DFT results

Task: estimate the r2SCAN result for AuAlGeSe4 (Pc).
Answer: energy of formation -0.5 eV/atom

Task: estimate the HSE06 result for TaRbB₆O₁₂ (R3̄c, No. 167).
Answer: computed band gap 6.6 eV

Task: estimate the r2SCAN result for LiGa₂Al₂ intermetallic (I4/mmm, No. 139).
Answer: density 3.59 g/cm³, energy above competing phases 17 meV/atom, cohesive energy 3.04 eV/atom and states at Fermi level 0.17 per eV per atom

Q: What does HSE06+D3 give for RbSb₄F₁₃ (I4/m, No. 87)?
A: The computed band gap is 6.2 eV.

Task: estimate the PBEsol result for BaCuSn2 (Cmcm).
Answer: ratio of the highest to the lowest resistivity by direction 3.15, phonon-limited resistivity at 300 K along the best direction 23.44 μΩ cm, resistivity at 300 K of a square wire 8 nm wide 43.0 μΩ cm, Drude lifetime of the electrons at 300 K 8.6 fs, plasma energy in PBEsol 4.10 eV and phonon-limited resistivity at 77 K by Ziman's formula 7.31 μΩ cm

Task: estimate the r2SCAN result for the rubidium lithium aluminum fluoride Rb₂LiAlF₆ (R3̄m, No. 166).
Answer: static permittivity 8

Task: estimate the r2SCAN+rVV10 result for the potassium lithium thorium phosphide K₂Li₂Th₃P₄ (R3̄m, No. 166).
Answer: computed band gap 0.0 eV

Task: estimate the r2SCAN result for Rb2H2TeSe (C2/m).
Answer: electronic permittivity by r2SCAN 3.88

Task: estimate the linear response in PBEsol result for LiScRuSn intermetallic (F4̄3m, No. 216).
Answer: electron-phonon coupling λ 0.49

Q: What does an independent-particle absorption spectrum (r2SCAN, shifted to G0W0's gap) give for Li3LaSbP (P2/m)?
A: The spread of the onset of absorption between polarisations is 0.52 eV, the limiting solar efficiency of a film 500 nm thick is 13.1 %, the absorption coefficient at 1064 nm is 2.60 per μm, the birefringence at 1064 nm is 0.261, the refractive index at 1064 nm is 3.77 and the computed height of the onset of absorption above the band gap is 0.43 eV.

Q: What does r2SCAN+rVV10 give for SiH₂ (Cmcm, No. 63)?
A: The net moment is 0.0 μB/atom.

Q: What does r2SCAN give for CsLi2(NH2)3 (Cmcm)?
A: The volume is 11 Å³/atom.
In the lab, it shows a volume of 11.04 Å³/atom (diffraction).

Task: estimate the r2SCAN result for TiS₂ (titanium disulphide) (R3m, No. 160) (non-spin-polarized).
Answer: energy of formation -1.3 eV/atom
When TiS2 (P-3m1) is measured, the formation enthalpy is -407.1 kJ/mol (298 K).

Q: What does r2SCAN, from the optical spectrum give for Li₁₅Cu₈Sn₆ intermetallic (P3̄, No. 147)?
A: The plasma energy of the free electrons is 4.53 eV.

Task: estimate the r2SCAN+D4 result for YGeTe₄ (Cmcm, No. 63).
Answer: plasmonic quality −ε1/ε2 at 633 nm 0.00, reflectance at 633 nm 40 %, share of sunlight that a flat surface absorbs 50 % and share of daylight that a film 10 nm thick passes 67 %

Task: estimate the HSE06 result for PbGeO₃ (lead metagermanate) (P4mm, No. 99).
Answer: net moment 0.0 μB/atom